Formula, Symmetry, Method, Spin contribution to the magnetization [T], experimental value
Eu(SH)Br, P63mc, r²SCAN with spin–orbit coupling, 0.79, -
FeNi7, Fm-3m, r²SCAN with spin–orbit coupling, 1.09, -
FeNi2, C2/m, r²SCAN with spin–orbit coupling, 1.54, "FeNi2 (alloy, Fm-3m): saturation moment per atom = 1.444 μB (2 K, SQUID)"
V3Fe2N, P4132, r²SCAN with spin–orbit coupling, 0.83, -
MnFe3Al4, P4/mmm, r²SCAN with spin–orbit coupling, 0.06, -
Co2Se, Cmcm, r²SCAN with spin–orbit coupling, 0.80, -
VFe4Rh, Cmmm, r²SCAN with spin–orbit coupling, 1.47, -
ZrFe4Sb, F-43m, r²SCAN with spin–orbit coupling, 1.19, -
TiCoNiIn, F-43m, r²SCAN with spin–orbit coupling, 0.41, -
ScFe4Ru, F-43m, r²SCAN with spin–orbit coupling, 1.60, -
ZrNi4Ru, F-43m, r²SCAN with spin–orbit coupling, 0.43, -
Ac2MgVO6, R-3, r²SCAN with spin–orbit coupling, 0.09, -